{"compound": "rock-salt tin monoselenide", "system": "under uniaxial strain of +1.5% in the [001] direction, other dimensions fixed", "method": "GGA-PBEsol", "energy relative to the unstrained cell [meV/atom]": 2.306, "uniaxial stress, positive in tension [GPa]": 2.020}
{"compound": "TaFeSr₂O₆", "space_group": "P4/mmm", "system": "uniaxial strain ∥ [100]: +1.6%", "method": "r²SCAN", "lattice constant c [Å]": 8.063, "density [g/cm³]": 6.581, "mean distance to the nearest neighbour [Å]": 2.110, "shortest distance from O to its first shell of neighbours [Å]": 1.952, "longest distance from O to its first shell of neighbours [Å]": 2.080, "mean transverse strain [%]": -0.375}
{"compound": "YLaMgO₄", "space_group": "I4mm", "system": "under 2 GPa pressure", "method": "GGA-PBEsol", "volume [Å³/atom]": 12}
{"compound": "ordered PtGe₀.₅Si₀.₅", "space_group": "P2₁/m", "system": "(010) plane strained biaxially by +1.5%, remaining dimensions unchanged", "method": "GGA-PBE", "mean distance to the nearest neighbour [Å]": 2.469, "shortest distance from Pt to its first shell of neighbours [Å]": 2.423, "longest distance from Pt to its first shell of neighbours [Å]": 3.235}
{"compound": "Hf₃SiO₈", "space_group": "Cmmm", "system": "Pmmm site ordering", "method": "HSE", "calculated band gap [eV]": 4.4}
{"compound": "Sr2ZrTiO6", "space_group": "I4/m", "method": "r²SCAN", "volume [Å³/atom]": 13}
{"compound": "ZrMoN2", "space_group": "P-6m2", "method": "GGA-PBEsol", "volume [Å³/atom]": 13}
{"compound": "Zn₂MgO₃", "space_group": "P3m1", "system": "under biaxial strain of +2.4% in the (0001) plane", "method": "HSE06@PBE", "calculated band gap [eV]": 3.0, "lab value": "Zn2MgO3 (alloy, P63mc): band gap 3.99 eV (film, optical transmission)"}
{"compound": "SnPbSSe", "space_group": "Amm2", "system": "uniaxial strain ∥ [100]: +0.8%", "method": "vdW-DF-C09", "hole mass (harmonic mean over directions) [m_e]": 0.128, "energy relative to the unstrained cell [meV/atom]": 0.306, "uniaxial stress, positive in tension [GPa]": 0.447}
{"compound": "NiPtFe₂", "space_group": "Pmmm", "system": "uniaxial strain ∥ [010]: +2.4%", "method": "GGA-PBEsol", "volume [Å³/atom]": 12}
{"compound": "Ni₅CoCuMn", "space_group": "Pmmm", "method": "SevenNet-0 (machine-learned potential)", "lowest optical phonon at the zone centre (negative if imaginary) [cm⁻¹]": 94.78}
{"compound": "NiGeSe₂", "space_group": "P4mm", "system": "lattice parameters set to PbGeSe₂ values", "method": "rVV10", "mean distance to the nearest neighbour [Å]": 2.646, "mean distance from the Ni site to its 4 nearest neighbours [Å]": 2.587}